Simulation summary

formula  space group  system  lab value  functional  computed band gap [eV]
hexagonal TaC  P6̄2m  on the lattice of TaN  -  HSE  0.00
hexagonal MoTe₂  P6̄m2  +1% biaxial strain in the (0001) plane  unstrained MoTe2 (P63/mmc): band gap = 0.94 eV (room-temperature photoluminescence)  HSE  1.44